crystal & space group & system & functional & remark & calculated VBM–CBM gap [eV] & expt. \\
\hline
TaMo8 & I4/mmm & - & HSE12 & - & 0.00 & - \\
Cu1 Fr1 O2 & Cmcm, orthorhombic & - & PBEsol+U & - & 1.13 & - \\
Bi1 La1 O2 S1 & P3m1, trigonal & - & LDA & - & 2.46 & - \\
Ga1 Mo1 Nb1 Sc1 & P4mm, tetragonal & -0.5% biaxial strain in the (110) plane & r2SCAN-L & - & 0.00 & - \\
ZrNi4Ga & F-43m & - & HSE06 & - & 0.00 & - \\
Hf1 Pt1 Si1 & P-62m, hexagonal & - & TASK & - & 0.00 & - \\
FrK2F3 & P-3m1 & +2.4% uniaxial strain along [0001], other dimensions held & DD-RSH-CAM & doubtful: the differences between the cells may be largely numerical noise or rounding & 10.81 & - \\
Cl1 Sb1 Sr4 Te2 & I4/mmm, tetragonal & +1.2% biaxial strain in the (100) plane & r2SCAN50 & - & 3.86 & - \\
Ba2AgO2F & R-3m & - & LDA & - & 2.50 & - \\
rutile germanium dioxide & P4_2/mnm, tetragonal & -2% uniaxial strain along [110] & LDA & - & 2.04 & unstrained GeO2 (rutile, P42/mnm): band gap 4.68 eV (10 K, optical absorption) \\
Co1 Cu2 I4 & I-42m, tetragonal & - & HSE06 & - & 2.53 & - \\
B3 N2 P1 & C222, orthorhombic & at 6 GPa & GFN1-xTB (tight binding) & - & 3.56 & - \\
Al2 Mo1 Pt1 & P4/mmm, tetragonal & -3% biaxial strain in the (001) plane & rSCAN & - & 0.00 & - \\
Cd2PbO4 & C2/m & - & HISS+SOC & - & 1.95 & Cd2PbO4 (amorphous): optical gap 1.8 eV \\
Ga3AlAsSb2P & Pm & - & HSE06 & - & 0.96 & - \\
VIrO4 & Cmmm & - & r2SCAN+SOC & - & 0.00 & - \\
H1 Nb1 Se2 & R3m, rhombohedral & - & DD-r2SCANH & - & 2.10 & - \\
tantalum pentoxide (Ta2O5) & Cmmm, orthorhombic & at 6 GPa & DD-r2SCANH & - & 4.46 & Ta2O5 (phase not stated): band gap 4.0 eV (n-type) \\
Pt1 S6 Zr2 & P-3m1, trigonal & +1% uniaxial strain along [1-100] & MN15 & - & 2.85 & - \\
Al2 In1 N1 P2 & I-4m2, tetragonal & +0.75% shear strain between [100] and [001] & B3LYP & - & 1.55 & - \\
Ti2GeSi3 & P4/mmm & on the lattice of W2GeSi3 & HSE06 & - & 0.00 & - \\
Ge1 S1 Tl2 & I-42d, tetragonal & - & optB88-vdW & - & 0.00 & - \\
Ga5Sb3Se3 & Pmm2 & - & HLE17 & - & 0.42 & - \\
CsRbLiInH6 & P3m1 & - & HISS+SOC & - & 2.98 & - \\